Simulation summary

* VFe2Ge (I4/mmm): DFT-PBEsol formation enthalpy -0.34 eV per atom
* MoTa<sub>3</sub>W<sub>2</sub> (Cmmm), +0.5% biaxial strain in the (100) plane: EAM (force field) E(ε) − E(0) 0.987 meV per atom, average in-plane stress (tensile positive) 1.895 GPa
* Sb6S2Te7 (C2/m): r2SCAN+D3(BJ) formation enthalpy -0.15 eV per atom
* AlFeOsTi (F-43m): DFT-PBEsol single-crystal elastic constant C12 163.1 GPa, single-crystal elastic constant C44 122.8 GPa, highest spin moment of any atom 0.855 Bohr magnetons, Poisson's ratio (Hill) 0.291, isotropic aggregate V<sub>P</sub> 5.996 km s⁻¹, polycrystalline transverse sound velocity 3.254 km s⁻¹
* Ag<sub>3</sub>AuInNi (P-6m2): DFT (LDA) N(E) within ~0.2 eV of E<sub>F</sub> 0.439 states/eV per atom
* Cd<sub>2</sub>SeTe<sub>3</sub>Zn<sub>2</sub> (P3m1): MACE-MPA-0 (machine-learned potential) frequency of the lowest Γ-point optical mode (negative values denote imaginary frequencies) 25.59 1/cm
* Ba<sub>4</sub>Co (Pm-3m): DFT-HSE06 N(E) within ~0.2 eV of E<sub>F</sub> 0.741 states/eV per atom, Hill-averaged shear modulus G<sub>H</sub> 9.45 GPa, isotropic Young's modulus in the Voigt–Reuss–Hill (VRH) scheme 22.70 GPa, single-crystal elastic constant C11 22.75 GPa, single-crystal elastic constant C12 7.60 GPa, single-crystal elastic constant C44 10.96 GPa
* Na<sub>4</sub>O<sub>5</sub>Te (I4): HLE16 conduction-band effective mass 0.97 m_0
* Al4NbGa3 (I4/mmm): DFT-r2SCAN N(E) within ~0.2 eV of E<sub>F</sub> 0.312 states/eV per atom
* S<sub>2</sub>SeSn<sub>5</sub>Te<sub>2</sub> (R-3m), +1.6% biaxial strain in the (0001) plane, other dimensions held: optPBE-vdW E(ε) − E(0) 4.533 meV per atom, average in-plane stress (tensile positive) 1.549 GPa
* cubic perovskite KNbO<sub>3</sub>: DD-PBE0 E<sub>onset</sub> (α = 10 μm⁻¹) 3.577 eV, power reflection coefficient at 589 nm 16.81 %, refractive index at 589 nm 2.390, k at 589 nm 0.000, refractive index at 193 nm 1.763, k at 193 nm 2.048 [experiment: KNbO3 (Amm2): refractive index = 2.3]
* CuGa<sub>2</sub>Hf (Cmcm): BEEF-vdW N(E) within ~0.2 eV of E<sub>F</sub> 0.489 states/eV per atom
* C12H12O4 (C2/m), at 4.5 GPa: HSE06+D3 volume per atom 7.3 Å³/atom
* AgCu<sub>4</sub>Sn (C2): DFT-PBEsol N(E) within ~0.2 eV of E<sub>F</sub> 0.277 states/eV per atom
* CrN (P6<sub>3</sub>mc): MACE-MPA-0 (machine-learned potential) volume per atom 8.2 Å³/atom [experiment: CrN (Fm-3m): volume = 8.92 Å³/atom (diffraction)]
* AgGe<sub>2</sub>P<sub>3</sub> (Imm2): r2SCAN-L formation enthalpy 0.01 eV per atom
* YAl3B2N6 (P3m1), at 10 GPa: PBE0 calculated VBM–CBM gap 3.40 eV
* HgMgS<sub>2</sub>Se<sub>2</sub>Zn<sub>2</sub> (Cm): PET-OMat-S+D3(BJ) (machine-learned potential) Hill-averaged shear modulus G<sub>H</sub> 20.03 GPa, isotropic Young's modulus in the Voigt–Reuss–Hill (VRH) scheme 53.87 GPa, Poisson's ratio (Hill) 0.344, isotropic aggregate V<sub>P</sub> 4.048 km s⁻¹, polycrystalline transverse sound velocity 1.972 km s⁻¹, Debye temperature from elastic constants 231.0 K
* In3Ba2SrAsSb2 (Amm2): DFT-r2SCAN formation enthalpy -0.78 eV per atom
* RhSbSe<sub>4</sub> (C2/m): DFT-HSE06 calculated VBM–CBM gap 0.27 eV
* BS (P6<sub>3</sub>mc): BEEF-vdW N(E) within ~0.2 eV of E<sub>F</sub> 0.337 states/eV per atom, energy per atom referenced to the R-3m structure 955.6 meV per atom
* MnP-type GePd (Pnma), at 7.5 GPa: DFT-PBEsol volume per atom 15.1 Å³/atom [experiment: GePd (Pnma) at ambient pressure: volume = 15.75 Å³/atom (diffraction)]
* Co<sub>5</sub>Pd<sub>4</sub> (I4/mmm), no spin: DFT (LDA) N(E) within ~0.2 eV of E<sub>F</sub> 2.819 states/eV per atom
* HgPbTe<sub>2</sub> (P-4m2): DFT-r2SCAN formation enthalpy -0.19 eV per atom
* SnSi2 (P6/mmm): PET-MAD-S 1.6 (machine-learned potential) (remark: doubtful: it relaxed to a cell whose proportions differ from the given one's by over 8%) formation enthalpy 0.61 eV per atom
* PtSe<sub>8</sub>Sn<sub>2</sub>Zr (P2/m): PET-OMat-S+D3(BJ) (machine-learned potential) formation enthalpy -0.57 eV per atom
* Ge<sub>2</sub>InLaO<sub>7</sub> (C2/m): DFT-PBEsol formation enthalpy -2.20 eV per atom
* Co<sub>3</sub>IrMo<sub>4</sub>Rh<sub>8</sub> (Cm): MACE-MPA-0 (machine-learned potential) formation enthalpy -0.17 eV per atom
* Ag<sub>2</sub>Cu<sub>2</sub>Ni<sub>3</sub> (C2/m), on the lattice of Pd3Ag2Cu2: DFT (LDA) N(E) within ~0.2 eV of E<sub>F</sub> 1.274 states/eV per atom, highest spin moment of any atom 0.003 Bohr magnetons
* hcp Lu, -0.75% uniaxial strain along [11-20]: vdW-DF2 volume per atom 30.0 Å³/atom [experiment: unstrained Lu (P63/mmc): volume = 29.69 Å³/atom (diffraction)]
* CaCoGe<sub>2</sub>Ni (I-4m2), -1% biaxial strain in the (001) plane: DFT-PBEsol N(E) within ~0.2 eV of E<sub>F</sub> 0.663 states/eV per atom, electron spin polarization in an energy window around E<sub>F</sub> 7.71 %, highest spin moment of any atom 0.469 Bohr magnetons, E<sub>MCA</sub> (positive: easy axis, negative: easy plane) -0.003 meV per atom, MAE per unit volume (positive for easy-axis anisotropy) -0.032 MJ/m³, atomic orbital magnetic moment (most magnetic element) 0.035 Bohr magnetons
* A15 Nb<sub>3</sub>Sn (Pm-3n): DFT-PBEsol (remark: doubtful: the cells may differ in a second way, such as a distortion that only some of them made, so their differences needn't come from the stated change) N(E) within ~0.2 eV of E<sub>F</sub> 1.464 states/eV per atom